compound  symmetry  system  method  remark  result  experiment
FeCoCl₃I  P1  -  optB88-vdW  -  largest on-site spin moment 3.418 Bohr magnetons  -
Cu₂CoI₄  Fmm2  -  HSE06 hybrid DFT  -  largest on-site spin moment 2.561 Bohr magnetons  -
SrCoPdO₆  P3̄1m  uniaxial [0001] strain of -1%  DFT (PBEsol)  -  largest on-site spin moment 1.136 Bohr magnetons; axial stress under uniaxial loading (tensile positive) -0.772 GPa  -
ReCo₃  P6₃/mmc  -  DFT-LDA  -  largest on-site spin moment 0.003 Bohr magnetons  -
MnS2  R-3m  on the lattice of TiS2  r2SCAN meta-GGA  -  largest on-site spin moment 3.180 Bohr magnetons  unstrained MnS2 (Pa-3): ordered moment 5 μB (for Mn, 4.2 K)
MgMoF6  P-31c  -  HSE06 hybrid DFT  -  largest on-site spin moment 1.295 Bohr magnetons  -
Cs2CoF6  Fm-3m  -  r2SCAN meta-GGA  -  largest on-site spin moment 3.451 Bohr magnetons  -
La3FeAl2O9  Cmmm  -  AM05+U  -  largest on-site spin moment 4.312 Bohr magnetons  -
NaTbO₂  Imma  -  TASK  -  largest on-site spin moment 5.870 Bohr magnetons  -
Bi₂Mo₂O₇  Fd3̄m  -  DFT (PBEsol)  -  largest on-site spin moment 1.598 Bohr magnetons  -
RbCaVI₂Cl₄  C2  ↑↓↑↓ spin stacking of (010) planes  r2SCAN meta-GGA  -  largest on-site spin moment 1.885 Bohr magnetons  -
CoSnBr6  R-3  -  PBEsol+SOC  -  largest on-site spin moment 2.347 Bohr magnetons; highest atom-resolved orbital moment mL in absolute value 0.167 Bohr magnetons  -
PdCo₄  I4/m  -  DFT (PBEsol)  -  largest on-site spin moment 1.690 Bohr magnetons  -
Co3Zn2  P4/mmm  -  optPBE-vdW  -  largest on-site spin moment 1.674 Bohr magnetons  -
Cu2BiMnSe4  I-42m  -  HSE06 hybrid DFT  -  largest on-site spin moment 4.280 Bohr magnetons  -
NbCoNiAl  P4/nmm  -  MS-B86bl  doubtful  largest on-site spin moment 1.272 Bohr magnetons  -
trirutile nickel tantalate  -  -  HSE06 hybrid DFT  -  largest on-site spin moment 1.735 Bohr magnetons; median photon energy of the optical transitions 9.495 eV  ordered moment 1.6 μB (for Ni, 1.5 K, neutron powder diffraction)
Rb₃NiO₂  P4₂/mnm  -  r2SCAN-L  -  largest on-site spin moment 0.789 Bohr magnetons  -
Ba3NiO4  R-3c  +0.5% biaxial strain in the (0001) plane  HSE06 hybrid DFT  -  largest on-site spin moment 1.478 Bohr magnetons  -
C₁₄H₂₄N₂NiO₁₅P₄  C2/c  -  DD-r2SCANH  -  largest on-site spin moment 1.808 Bohr magnetons  -
CsNaLiNiO2  I-4m2  -  HSE06 hybrid DFT  -  largest on-site spin moment 0.825 Bohr magnetons  -
Ni₂ZrSnO₆  R3  ↑↓↑↓ spin stacking of (0001) planes  DFT (PBEsol)  -  largest on-site spin moment 1.429 Bohr magnetons; ΔE relative to the ferromagnetic (FM) start -69.93 meV per Ni atom  -
Ni₂VPO₇  Cm  spin spiral, turn angle 120°  PBEsol+U  -  largest on-site spin moment 1.666 Bohr magnetons; energy relative to the FM-initialized state 0.539 meV per Ni atom  -
CdNiO₂  Pmmm  constrained to the MgNiO₂ lattice  TASK  -  largest on-site spin moment 1.546 Bohr magnetons  -